Calculated properties

rhombohedral Bi, (0001) surface plane, 3.9 Å film; r2SCAN; calculated band-gap energy: 0.73 eV [lab value: bulk Bi (R-3m): smallest direct gap = 0.01 eV (semimetal, gap at L point, approximate)]
TaN (space group P6₃/mmc, No. 194), (101̄0) surface plane, 7.5 Å film; PBE; calculated band-gap energy: 0.00 eV [lab value: bulk TaN (ε, hexagonal B35): band gap = 0 eV (a metal, no gap)]
CuPt-ordered InGaSb2 (space group R3m); HSEsol; calculated band-gap energy: 0.00 eV [lab value: Ga0.5In0.5Sb (alloy, F-43m): band gap = 0.43 eV]
cubic CsPbBr₃ (space group Pm3̄m, No. 221); r2SCAN+D3(BJ); calculated band-gap energy: 2.04 eV
CdCl₂ (space group R3̄m, No. 166), 2D slab, 2 layers; LDA; calculated band-gap energy: 3.44 eV [lab value: bulk CdCl2 (R-3m): band gap = 6.4 eV (single crystal, near-normal-incidence reflectance)]
hexagonal CdTe; PBE; calculated band-gap energy: 0.61 eV [lab value: CdTe (P63mc): band gap = 1.47 eV (film, UV-Vis absorption)]
GaAl2P2As (space group Imm2), (010) surface, 5.9 Å film; PBE; calculated band-gap energy: 0.35 eV
Ga₂AlAs₃ (space group Imm2, No. 44), (010) surface plane, 18.3 Å film; HSE06@PBE; calculated band-gap energy: 1.58 eV
InSb (space group Pa-3), (001) surface, 7.9 Å film; PBE; calculated band-gap energy: 0.50 eV [lab value: bulk InSb (sphalerite, F-43m): band gap = 0.18 eV (at Γ)]
ZnPS₃ (space group C2/m, No. 12), 2D slab, 1 layer; rev-vdW-DF2; calculated band-gap energy: 2.16 eV [lab value: bulk ZnPS3 (C2/m): band gap = 3.5 eV]
AlGaBN3 (space group Pm); r2SCAN; calculated band-gap energy: 3.22 eV
K₄ZnP₂ (space group R3̄m, No. 166), (112̄0) surface plane, 13.9 Å film; r2SCAN; calculated band-gap energy: 0.80 eV
YAlO₃ (space group R3̄c, No. 167); PBE; calculated band-gap energy: 5.05 eV
PtCu, (112̄0)-oriented film, about 10 Å thick ({110} on the underlying cubic axes), with Ag for the outermost Cu; PBE; calculated band-gap energy: 0.00 eV
GeSi₃ (space group P2₁/m, No. 11), (010) surface plane, 3.9 Å film, hydrogen-capped; HSE06; calculated band-gap energy: 3.64 eV
Li2TaNbO6 (space group R3); HSE06@PBE; calculated band-gap energy: 5.47 eV
argutite (GeO₂), (100) surface plane, 11.0 Å film; RPBE; calculated band-gap energy: 2.38 eV [lab value: bulk GeO2 (rutile, P42/mnm): band gap = 4.6 eV (single crystal, spectroscopic ellipsometry)]
TaC, (001) film, about 13 Å thick, with Nb for the outermost Ta; PBE; calculated band-gap energy: 0.00 eV
Hf2ZrS6 (space group R-3); HSE06@PBE; calculated band-gap energy: 1.72 eV
zincblende InP, (110) surface plane, 8.4 Å film; r2SCAN; calculated band-gap energy: 1.53 eV [lab value: bulk InP (F-43m): band gap = 1.35 eV (300 K)]
MgCd₂Zn₃O₆ (space group Cm, No. 8); HSEsol; calculated band-gap energy: 1.99 eV
Na₂Bi₂S₃Te (space group Cm, No. 8), (010) surface plane, 8.3 Å film; PBE0@PBE; calculated band-gap energy: 2.94 eV
LaNbN₂Cl₂ (space group R3m, No. 160), 2D slab, 2 layers; LDA; calculated band-gap energy: 1.34 eV
MgGeO₃ (space group C2/m, No. 12), (001) surface plane, 17.8 Å film; HSE06@PBE; calculated band-gap energy: 4.10 eV [lab value: bulk MgGeO3 (Pbca): optical gap = 5.68 eV (polycrystal, 295 K, diffuse reflectance)]